At the TASK level, a neutral missing nitrogen atom (VN) (site 3 of 7) in InGa4Al2N7 [Cm] (42-atom supercell) shows a largest on-site spin moment of 0.132 μB.
At the r2SCAN level, the (010) surface of Na2TiNi2S4 [C2/m] (5.2 Å film) shows a largest on-site spin moment of 0.991 μB.
At the HSE06 level, aluminum-site tungsten (WAl) (4-fold site) in brownmillerite Ca2Al2O5 (substituted fraction x = 1/8) (remark: doubtful: two programs disagree under PBEsol) shows a largest on-site spin moment of 0.426 μB.
According to r2SCAN, titanium-site tungsten (WTi) in ramsdellite TiO2 (substituted fraction x = 1/8) (remark: doubtful: differences from other cells or methods may come from unequal k-meshes, smearings or other settings) has a largest on-site spin moment of 0.566 μB.
At the PBEsol+SOC level, EuMoO4 [C2/c] (remark: doubtful) shows a largest on-site spin moment of 6.385 μB and a maximum absolute local orbital moment of 0.410 μB.
At the LDA level, NiPbF6 [R-3] shows a largest on-site spin moment of 1.642 μB.
At the HISS level, the VAlO3 (100) surface [P21/m] (9.8 Å slab) (remark: not the ground state) shows a largest on-site spin moment of 1.690 μB.
According to PBEsol, La2NiGeO6 [C2/m] (remark: not the ground state) has a largest on-site spin moment of 1.550 μB.
In the lab, CsNiF3 (P63/mmc) shows an ordered moment of 2.26 μB (for Ni, neutron diffraction). According to r2SCAN, CsNiF3 [R3m] has a largest on-site spin moment of 1.738 μB.
At the r²SCAN+rVV10 level, Mn3ZnF8 [C222] (remark: not the ground state) shows a largest on-site spin moment of 4.441 μB.
According to PBE0, strontium-site bismuth (BiSr) in SrZrO3 [Pnma] (substituted fraction x = 1/8) (remark: doubtful: the result may have an error that comes from the set-up or the analysis) has a largest on-site spin moment of 0.190 μB.
At the HSE06 level, ZrFe12 [Immm] shows a largest on-site spin moment of 3.104 μB.